Computed values

wurtzite HgSe was studied in Stillinger-Weber (force field), where its elastic constant C44 equals 17.02 GPa, its Poisson's ratio (Hill average) equals 0.337, its longitudinal speed of sound in a polycrystal equals 3.050 km/s, its transverse speed of sound in a polycrystal equals 1.511 km/s and its elastic Debye temperature equals 166.0 K. Measurements on HgSe (F-43m) find a Poisson's ratio of 0.361 (isotropic average of measured elastic constants) and a Debye temperature of 151 K.